Simulation summary

Task: estimate the r²SCAN result for K2PtCl6-type TiRb2Cl6.
Answer: average volume per atom 27.8 Å³/atom
Experimentally, TiRb2Cl6 (Fm-3m) has a volume of 27.13 Å³/atom (diffraction).

Q: What does optB88-vdW give for Hf3S2Se2Te2 [P3m1, trigonal]?
A: The average volume per atom is 26.1 Å³/atom.

Task: estimate the GGA-PBEsol result for Pd4BaO8 [R-3m, rhombohedral].
Answer: average volume per atom 15.7 Å³/atom

Task: estimate the PET-OMat-S+D3(BJ) (machine-learned potential) result for SnCdLi2S3Se [Cm, monoclinic].
Answer: average volume per atom 22.8 Å³/atom

Q: What does GGA-PBEsol give for Pb3Sn2S2Te3 [Cm, monoclinic]?
A: The average volume per atom is 29.2 Å³/atom.

Task: estimate the HSE result for TaCuAg2Te4 [P-42m, tetragonal] (external pressure of 6 GPa).
Answer: average volume per atom 26.3 Å³/atom

Q: What does GGA-PBEsol give for LiIBr2 [P6_3/mmc, hexagonal] ([1-100] axis strained uniaxially by +2%)?
A: The average volume per atom is 30.7 Å³/atom.

Q: What does vdW-DF3-opt1 give for Ga3AgSc2 [Pmm2, orthorhombic] (external pressure of 16 GPa)?
A: The average volume per atom is 15.4 Å³/atom.

Q: What does GGA-PBEsol give for Cu3Ta [Pm-3m, cubic]?
A: The average volume per atom is 13.3 Å³/atom.

Q: What does vdW-DF3-opt2 give for Pb2Cu2ScCa [P-3m1, trigonal]?
A: The average volume per atom is 21.8 Å³/atom.

Q: What does PET-OMat-S (machine-learned potential) give for HfMgAsP [P2/m, monoclinic]?
A: The average volume per atom is 19.9 Å³/atom.

Task: estimate the r²SCAN result for PtNiAl2 [I-4m2].
Answer: average volume per atom 13.2 Å³/atom